First-principles data

Q: What does DFT-r2SCAN give for KAg4AsO4 [F-43m, #216]?
A: The calculated E_gap is 1.83 eV.

Q: What does r2SCANh give for Li3ZnAlS4 [P21, #4]?
A: The calculated E_gap is 4.86 eV.

Task: estimate the DFT-PBE result for Eu2(BO3)Br [P-3m1, #164].
Answer: calculated E_gap 0.00 eV

Q: What does DFT-HSE06 give for Lu2MgTiO6 [P21/c, #14]?
A: The calculated E_gap is 3.56 eV.

Task: estimate the PBE0 result for Be3Sc2F12 [Pbcn, #60].
Answer: calculated E_gap 10.24 eV

Task: estimate the DFT-HSE06 result for NaBrF2 [C2/m].
Answer: calculated E_gap 3.57 eV

Task: estimate the GW (G0W0 from r2SCAN) result for anhydrite (CaSO4).
Answer: calculated E_gap 9.68 eV

Q: What does DFT-HSE06 give for LiBa2AgBi2 [P-6m2, #187]?
A: The calculated E_gap is 0.34 eV.

Task: estimate the DFT-HSE06 result for Au3I5 [I4/m].
Answer: calculated E_gap 0.24 eV

Q: What does r2SCANh give for TlSr2TaO6 [C2/m, #12]?
A: The calculated E_gap is 3.52 eV.

Task: estimate the r2SCAN+rVV10 result for KFeCl4 [F-43m, #216].
Answer: calculated E_gap 2.59 eV

Task: estimate the DD-r2SCANH with spin-orbit coupling result for defect chalcopyrite HgGa2Te4 [I-4].
Answer: calculated E_gap 1.33 eV

Q: What does DFT-HSE06 give for Cu6PS5Br [R3c, #161]?
A: The calculated E_gap is 2.09 eV.
When Cu6PS5Br (F-43m) is measured, the band gap is 2.2 eV (powder, UV-vis-NIR diffuse reflectance).

Q: What does GW (G0W0 from r2SCAN) give for NaNbCl6 [R3] (start: r²SCAN)?
A: The calculated E_gap is 4.50 eV.

Task: estimate the DFT-HSE06 result for SrCd2I6 [P-31m, #162].
Answer: calculated E_gap 3.33 eV

Task: estimate the DFT-r2SCAN result for Li3TlSnSe4 [P-42m].
Answer: calculated E_gap 1.10 eV

Task: estimate the DFT-HSE06 result for TlSeO4 [R32].
Answer: calculated E_gap 3.42 eV

Q: What does r2SCAN0 give for cubic K2LiAlF6 [Fm-3m, #225]?
A: The calculated E_gap is 11.76 eV.

Task: estimate the r2SCAN+rVV10 result for PbBiO2Br [Cmcm].
Answer: calculated E_gap 2.28 eV
In the lab, PbBiO2Br (anti-ThCr2Si2 type) shows a band gap of 2.47 eV.

Task: estimate the DFT-HSE06 result for RbZnAs [P63/mmc].
Answer: calculated E_gap 1.09 eV

Q: What does DD-r2SCANH give for Be(BF4)2 [Cc, #9]?
A: The calculated E_gap is 15.89 eV.

Task: estimate the DD-r2SCANH with spin-orbit coupling result for SnO [Pbca, #61].
Answer: calculated E_gap 1.88 eV
Measurements on SnO (P4/nmm) find a band gap of 0.7 eV (indirect, approximate).

Q: What does r2SCAN+rVV10 give for HfSe2S3 [Cmcm, #63]?
A: The calculated E_gap is 0.00 eV.

Task: estimate the DD-r2SCANH result for K3NCl6 [C2/m, #12].
Answer: calculated E_gap 5.46 eV

Task: estimate the DFT-r2SCAN result for ordered Ta1.5Nb1.5Au [R32, #155].
Answer: calculated E_gap 0.00 eV

Q: What does GW (G0W0 from r2SCAN) give for Ba2NiH6 [Cmce, #64] (start: r²SCAN)?
A: The calculated E_gap is 1.82 eV.

Q: What does DFT-HSE06 give for Ba2InI3F2 [I4/mmm]?
A: The calculated E_gap is 1.98 eV.

Task: estimate the DFT-HSE06 result for ordered Cs0.5Na2.5As [P3m1, #156].
Answer: calculated E_gap 0.38 eV

Task: estimate the DFT-r2SCAN result for ThCo3Cu2 [R3m, #160].
Answer: calculated E_gap 0.00 eV

Q: What does DFT-HSE06 give for Ba2LaTaO6 [I4/m]?
A: The calculated E_gap is 5.12 eV.

Task: estimate the DD-r2SCANH with spin-orbit coupling result for Cs2PbTa2O7 [Imm2].
Answer: calculated E_gap 4.95 eV

Task: estimate the r2SCAN+rVV10 result for TlCl [P63/mmc, #194].
Answer: calculated E_gap 3.50 eV
Experiment gives TlCl (cubic, Pm-3m) a band gap of 3.2 eV.